crystal	symmetry	experiment	functional	remark	ΔE<sub>f</sub> [eV atom⁻¹]
VCoSi	F-43m	-	DFT (PBEsol)	-	-0.60
ZrMoC	I4<sub>1</sub>md	-	PET-OMat-S (machine-learned potential)	-	-0.31
VNbCP	R3m	-	DFT (PBE)	-	-0.62
TaTiAl<sub>6</sub>	Cmmm	-	RPBE	-	-0.36
MgGeAs2	P3m1	-	PET-MAD-S 1.6 (machine-learned potential)	-	-0.24
VZrCSi	P4/mmm	-	MACE-MPA-0 (machine-learned potential)	-	-0.16
ScInGaN<sub>3</sub>	P3m1	-	DFT (PBE)	-	-0.53
CuAl<sub>5</sub>	P4/mmm	-	SevenNet-l3i5 (machine-learned potential)	-	-0.06
anti-CdI2-type Ag<sub>2</sub>F	-	formation enthalpy -211 kJ/mol (298.15 K)	PW91	-	-0.72
TaNbN<sub>2</sub>	Pmm2	-	DFT (PBEsol)	-	-1.34
YAuSn	P63mc	-	PET-OMat-S (machine-learned potential)	-	-0.85
BaSr<sub>3</sub>	Fm-3m	-	PET-OMAD-S (machine-learned potential)	-	0.00
TiHfC<sub>2</sub>	P4/mmm	-	DFT-LDA	doubtful: it includes the strain energy of another functional's geometry	-0.91
fluorite-type SiO<sub>2</sub>	Fm-3m	SiO2 (P3221): formation enthalpy -910.6 kJ/mol (298.15 K, CODATA key value)	DFT-LDA	-	-2.05
cubic perovskite LiBaF<sub>3</sub>	-	-	DFT (PBEsol)	-	-3.52
PtCuAl<sub>2</sub>	P-6m2	-	DFT (PBEsol)	-	-0.44
Ru<sub>3</sub>Rh	Pm-3m	-	DFT (PBEsol)	-	0.08
Sr3CaZn2N4	Amm2	-	optB88-vdW	doubtful: it includes the strain energy of another functional's geometry	-0.79
NbRuRhAl	P4mm	-	r2SCAN+SOC	doubtful: it includes the strain energy of another functional's geometry	-0.68
YTiSn	P4/nmm	-	r2SCAN meta-GGA	-	-0.62
B<sub>3</sub>N<sub>2</sub>As	I-4m2	-	DFT-LDA	doubtful: it includes the strain energy of another functional's geometry	-0.49
Pt<sub>2</sub>Cu	P-3m1	-	DFT-LDA	-	-0.08
TiNi<sub>2</sub>Zr	Fm-3m	-	r2SCAN meta-GGA	-	-0.30
rock-salt BeO	-	BeO (P63mc): formation enthalpy -599 kJ/mol (298 K)	DFT-LDA	-	-2.62